Al₂InP₃ (No. 156), biaxially strained by +0.5% in the (0001) plane by GFN1-xTB (tight binding) → volume 23.3 Å3/atom
KClF₆ (No. 148) by r2SCAN+D3(BJ) (remark: without LO-TO splitting) → highest phonon wavenumber at q = 0 (without LO–TO splitting) 572 cm^-1
AuSbS₂ (No. 6) by BEEF-vdW → bulk elastic modulus 11 GPa
MoHfZr (No. 107), lattice parameters set to ZrNbMo values by DFT (r2SCAN) → mean distance to the closest neighbouring atom 2.796 Å, mean bond length between the Hf site and its 13 nearest neighbours 3.066 Å
SnRh₂Ti (No. 69) by DFT (PBEsol) → density of states within about 0.4 eV of the Fermi energy 0.609 states/eV per atom
In₃Al₂As₃Bi₂ (No. 160) by PET-OMat-S+D3(BJ) (machine-learned potential) → bulk elastic modulus 48 GPa
VCuRh₂ (No. 225) by r2SCAN+SOC → ΔEf -0.33 eV atom⁻¹
Hf₅BN₄ (No. 87), external pressure of 6 GPa by hybrid DFT (HSE06) → theoretical energy gap 0.00 eV
wurtzite BAs (No. 186) by WC → theoretical energy gap 1.03 eV [experiment: BAs (cubic (zinc blende), F-43m): band gap = 1.82 eV (single crystal, 300 K, UV-visible absorption)]
Co₂Ni₂GePb (No. 99) by DFT (PBEsol) → wavenumber of the lowest-lying optical phonon at the Brillouin zone centre (negative if imaginary) 51.80 cm^-1
Sr3MgN (Pm-3m) by DFT (r2SCAN) → ρ(300 K) 29.6 μΩ·cm
BiTe (No. 225) by DFT (PBEsol) → volume 32.7 Å3/atom [experiment: volume = 33.85 Å³/atom (diffraction)]